Formula	Symmetry	System	Method	Remark	Result	observed
TiAg(100) slab	P4/nmm, no. 129	7.1 Å film	PBE	-	work function 3.6 eV	-
ordered Ga0.5In0.5N	P3m1, no. 156	neutral interstitial H, 36-atom cell, from the pure elements	PBE+rVV10L	doubtful: it includes the strain energy of another functional's geometry	ΔE_f 1.3 eV	-
copper monoselenide(110) slab	F-43m, no. 216	5.7 Å film	PBE+D4	-	surface energy 0.8 J m⁻²	-
Mo3S4SeTe	Cm, no. 8	2D sheet, 1 layer	r2SCAN+rVV10	doubtful: it includes the strain energy of another functional's geometry	enthalpy of formation -0.8 eV per atom	-
Hf2N2O(001) slab	C2/c, no. 15	4.8 Å film	LAK	-	ionisation energy 2.8 eV	-
CrVO3	R3c, no. 161	-	r2SCAN+rVV10	-	average DOS within approximately ±0.4 eV of the Fermi level 0.263 states/eV per atom; spin polarisation of the electronic states near the Fermi level -100 %; maximum spin magnetic moment on a single atom 2.308 μB	-
Fe2CoPt3Ni2	R3m, no. 160	-	PET-OMat-S (machine-learned potential)	-	Voigt–Reuss–Hill shear modulus 81.75 GPa; modulus of elasticity (Hill average) 216.1 GPa; elastic stiffness coefficient c11 351.5 GPa; elastic stiffness coefficient c12 149.5 GPa; elastic stiffness coefficient c13 121.5 GPa; elastic stiffness coefficient c33 333.6 GPa	-
face-centered tetragonal indium(101) slab	-	11.1 Å film	PBE	-	work function 3.7 eV	In (I4/mmm): work function = 4.12 eV
Te	C2	-	r2SCAN+D3(BJ)	-	bulk elastic modulus 22 GPa	Te (trigonal, P3121): bulk modulus = 22 GPa
ordered In0.5Ga0.5Se0.5Te0.5	R3m, no. 160	-	PBE+D3	doubtful	elastic stiffness coefficient c44 9.93 GPa; ν_H 0.252	-
Sb2S3	R-3m	sheet, 1 layer	optB88-vdW	doubtful: it includes the strain energy of another functional's geometry	enthalpy of formation -0.3 eV per atom	-
corundum-type indium(III) oxide(0001) slab	-	7.3 Å film	PBEsol	-	⟨d_NN⟩ 2.067 Å; distance between the top and bottom atomic planes of the slab 4.906 Å; shortest interatomic distance 1.992 Å	-